DFT results

According to DFT-LDA, hcp Ru (P6$_{3}$/mmc, hexagonal) (+1% biaxial strain in the (0001) plane) (remark: without LO-TO splitting) has a highest Γ-point phonon frequency of 279 cm⁻¹.
At the GGA-PBE level, ordered Li$_{2}$TiSi$_{0.5}$Ge$_{0.5}$O$_{5}$ (P$\bar{4}$m2, tetragonal) shows an enthalpy of formation of -2.5 eV/atom.
According to HSE, monoclinic CuGaO4Si (Cc) (+1% biaxial strain parallel to (001)) has a calculated energy band gap of 1.9 eV.
According to GGA-PBEsol, LiMg$_{2}$ (P$\bar{3}$m1, trigonal) (+0.75% uniaxial strain along [11-20]) has a lattice parameter a of 3.146 angstrom, a cell parameter along the c axis of 15.13 angstrom, a mass per unit volume of 1.415 g cm⁻³, a mean NN distance of 3.076 angstrom, a smallest first-neighbour distance of lithium of 3.032 angstrom and a distance from Li to its farthest first-shell neighbor of 3.171 angstrom.
According to GGA-PBEsol, Fe$_{7}$W (Im$\bar{3}$m, cubic) (+2.25% shear strain between [110] and [001]) has a density of states within about 0.2 eV of the Fermi energy of 0.600 states/eV per atom, a spin polarization around the Fermi energy of 6.28 %, a maximum local spin moment of 2.409 Bohr magnetons, a ΔE vs. the undeformed cell of 2.700 meV per atom and a τ of 3.322 GPa.
At the DFT-LDA level, Au$_{3}$SnSb (P2/m, monoclinic) shows an enthalpy of formation of 0.1 eV/atom.
At the LAK level, β-Si3N4 (P63/m) (remark: doubtful: it includes the strain energy of another functional's geometry) shows a relative energy vs. the Fd$\bar{3}$m polymorph of -239.0 meV per atom.
According to GGA-PBEsol, LaYO$_{3}$ (P$\bar{3}$m1, trigonal) (-0.5% biaxial strain in the (10-10) plane) has a cell parameter along the c axis of 11.77 angstrom, a mass per unit volume of 6.288 g cm⁻³, a mean NN distance of 2.326 angstrom, a smallest first-neighbour distance of yttrium of 2.234 angstrom, a distance from Y to its farthest first-shell neighbor of 2.249 angstrom and an out-of-plane strain ε$_{⊥}$ for the (10$\bar{1}$0) orientation of 0.660 %.
At the SevenNet-l3i5 (machine-learned potential) level, VWN$_{2}$ (Pmm2, orthorhombic) shows an enthalpy of formation of -0.6 eV/atom.
At the MACE-MPA-0 (machine-learned potential) level, HfZr$_{2}$SiO$_{8}$ (Cmm2, orthorhombic) shows a V/N of 12 Å³/atom.
According to rVV10, CdSnSe2Te (R3m) (on the lattice of PbSnSe2Te) has a mean NN distance of 2.869 angstrom and a mean distance d$_{avg}$ of the 3 nearest atoms from the Cd site of 2.683 angstrom.
At the MACE-MPA-0 (machine-learned potential) level, SrSnTi2Se6 (P4/mmm) (remark: without LO-TO splitting) shows a highest Γ-point phonon frequency of 219 cm⁻¹.
At the GGA-PBE level, Ag$_{2}$NiSn (Fm$\bar{3}$m, cubic) (on the lattice of Cu2NiSn) shows a mean NN distance of 2.634 angstrom and a mean distance d$_{avg}$ of the 8 nearest atoms from the Ag site of 2.634 angstrom.
According to EAM (force field), TaW$_{6}$ (C2/m, monoclinic) (-2.4% biaxial strain in the (001) plane) has a V/N of 16 Å³/atom.
At the PET-OMat-S (machine-learned potential) level, AgTaNbMo$_{3}$ (Cmm2, orthorhombic) shows a lowest optical-branch frequency at the BZ center (negative for an imaginary mode) of 18.91 cm⁻¹.
At the EAM (force field) level, TiPtAl$_{2}$ (Fm$\bar{3}$m, cubic) (remark: without LO-TO splitting) shows a highest Γ-point phonon frequency of 245 cm⁻¹.
At the PW91 level, an isolated sheet of AuGaSSe shows a density of states within about 0.2 eV of the Fermi energy of 0.637 states/eV per atom.
At the GGA-PBE level, anti-NiAs-type NbN shows a B$_{0}$ of 316 GPa. As measured, NbN (hexagonal epsilon, P63/mmc) has a bulk modulus of 373 GPa (ceramic, 300 K, ultrasonic measurements).
According to GGA-PBEsol, BaAlGe (P$\bar{6}$m2, hexagonal) (+2.25% biaxial strain in the (0001) plane, other dimensions held) (remark: without LO-TO splitting) has a highest Γ-point phonon frequency of 309 cm⁻¹.
According to PBE+D3(BJ), BiPF$_{10}$ (P$\bar{1}$, triclinic) has a lattice parameter a of 5.188 angstrom, a cell length b of 5.362 angstrom, a cell parameter along the c axis of 7.370 angstrom, a mass per unit volume of 3.936 g cm⁻³, a mean NN distance of 1.789 angstrom and a smallest first-neighbour distance of bismuth of 1.986 angstrom.
According to GGA-PBE, SnSiO4 (C2221) (+2.4% uniaxial strain along [100]) (remark: without LO-TO splitting) has a highest Γ-point phonon frequency of 1023 cm⁻¹.
According to PW91, SrPbO$_{2}$ (Pma2, orthorhombic) has an orientationally averaged effective hole mass (harmonic average) of 0.308 m_0.
According to PBE0, ZnTe (F$\bar{4}$3m, cubic) (-1.6% uniaxial strain along [001]) has a calculated energy band gap of 2.5 eV. Measurements on unstrained ZnTe (F-43m) find a band gap of 2.26 eV (bulk).
According to HSE, TiGe (F$\bar{4}$3m, cubic) has a calculated energy band gap of 0.6 eV.
At the PBE0@PBE level, rhombohedral KNbO$_{3}$ (at 2 GPa) shows a calculated energy band gap of 4.6 eV.
According to GGA-PBE, Co10NiCu (P3m1) (+0.8% biaxial strain in the (0001) plane) has an out-of-plane strain ε$_{⊥}$ for the (0001) orientation of -0.434 %.
At the DFT-LDA level, YV$_{2}$CoH$_{6}$ (Amm2, orthorhombic) shows a mass per unit volume of 5.588 g cm⁻³, a mean NN distance of 1.710 angstrom, a lattice parameter a of 4.408 angstrom, a cell length b of 3.309 angstrom, a cell parameter along the c axis of 10.42 angstrom and a mean distance d$_{avg}$ of the 7 nearest atoms from the Y site of 2.183 angstrom.
According to GGA-PBE, CdGa2Te4 (I-4) (on the lattice of CdIn2Te4) (remark: doubtful) has an ε$_{s}$ of 14.
At the SevenNet-0 (machine-learned potential) level, ordered In$_{0.6}$Ga$_{0.4}$P (R3m, rhombohedral) (-4.5% biaxial strain in the (0001) plane) shows a ΔE vs. the undeformed cell of 34.97 meV per atom and a mean in-plane stress σ$_{∥}$ (positive = tensile) of -5.354 GPa.
At the GGA-PBEsol level, AgAl (P$\bar{6}$m2, hexagonal) (+0.8% biaxial strain in the (0001) plane) shows a lowest optical-branch frequency at the BZ center (negative for an imaginary mode) of 136.5 cm⁻¹.
At the GGA-PBE level, ordered Sn$_{0.2}$Si$_{0.8}$C (I$\bar{4}$m2, tetragonal) (remark: doubtful) shows an orientationally averaged effective hole mass (harmonic average) of 0.527 m_0.
At the PET-OMat-S (machine-learned potential) level, SiGe (C2/m) (+1.5% biaxial strain in the (100) plane) shows a V/N of 22 Å³/atom.